Benchmark for Eu2AgSi3 (Fddd)

Volume. Calculations give 23.3 Å³/atom with PBE+U and 22.25 Å³/atom with r²SCAN. Experiment gives 22.85 Å³/atom (diffraction).